cubic double perovskite ScPb2TaO6: theory against experiment

### Lattice constant a
| source | value | notes |
|---|---|---|
| r²SCAN | 8.146 Å | calculated |
| PBEsol | 8.109 Å | calculated |
| PBE | 8.195 Å | calculated |
| HSE06 | 8.13 Å | calculated |
| lab | 8.136 Å | powder X-ray diffraction |